DFT results

Q: What does rVV10 give for trigonal LiMn3S4F2 (No. 164) (-1% uniaxial strain along [11-20])?
A: The atomic volume is 16.1 Å³/atom.

Q: What does PBEsol give for tetragonal LaGeS (No. 129)?
A: The formation energy from the elements is -1.43 eV/atom.

Q: What does GFN1-xTB (tight binding) give for monoclinic Sn7Ge6Si3 (No. 6)?
A: The atomic volume is 27.4 Å³/atom.

Task: estimate the LDA result for CuAu-I GaAlAs2.
Answer: atomic volume 22.4 Å³/atom

Task: estimate the LDA result for Fe3As2 (P-3m1).
Answer: magnetic moment per atom 0.12 μB per atom

Task: estimate the MGGAC result for calcium oxide (-2% biaxial strain in the (110) plane).
Answer: calculated band gap 4.40 eV
Measurements on unstrained CaO (Fm-3m) find an optical gap of 6.9 eV (at an unstated temperature).

Task: estimate the r2SCAN result for orthorhombic Nb4Mo3Pt (No. 47) (+1.5% biaxial strain in the (001) plane).
Answer: maximum distance from Pt to its first-shell neighbors 3.309 Å and strain perpendicular to the (001) plane -1.550 %

Task: estimate the LDA result for Cs2AuAs (Cmcm).
Answer: formation energy from the elements -0.59 eV/atom

Q: What does MGGAC give for L12 Ni3Mn (Pm-3m)?
A: The density of states within about 0.2 eV of the Fermi energy is 0.426 states/eV per atom, the degree of spin polarisation around EF is -31.99 % and the maximum spin magnetic moment on a single atom is 3.683 Bohr magnetons.
Measurements on it find an ordered moment of 3.2 μB (for Mn, ordered alloy).

Task: estimate the RPA@r2SCAN result for hexagonal WZrGe2 (No. 187).
Answer: formation energy from the elements -0.13 eV/atom

Task: estimate the LDA result for cubic RhAu3 (No. 221).
Answer: density of states within about 0.4 eV of the Fermi energy 0.998 states/eV per atom, Hill-averaged shear modulus GH 33.10 GPa, VRH Young's modulus 94.42 GPa, highest Γ-point phonon frequency of the simulation cell 186.2 cm-1, mixing enthalpy (reference states: Au and Rh, both in space group Fm-3m) 179.4 meV/atom and VRH Poisson's ratio 0.426

Task: estimate the N12 result for trigonal In2GaNAs2 (No. 156).
Answer: formation energy from the elements 0.02 eV/atom

Task: estimate the HSE06 result for orthorhombic Cd3Zn2Se2S2Te (No. 44).
Answer: formation energy from the elements -0.76 eV/atom

Task: estimate the r2SCAN+SOC result for rhombohedral Ti4TaV3C4 (No. 160).
Answer: calculated band gap 0.00 eV

Q: What does r2SCAN give for monoclinic InGaSe2 (No. 15)?
A: The atomic volume is 27.2 Å³/atom.

Task: estimate the PBEsol result for wurtzite CdS (P63mc).
Answer: atomic volume 24.9 Å³/atom
Measurements on CdS (P63mc) find a volume of 25.12 Å³/atom (diffraction).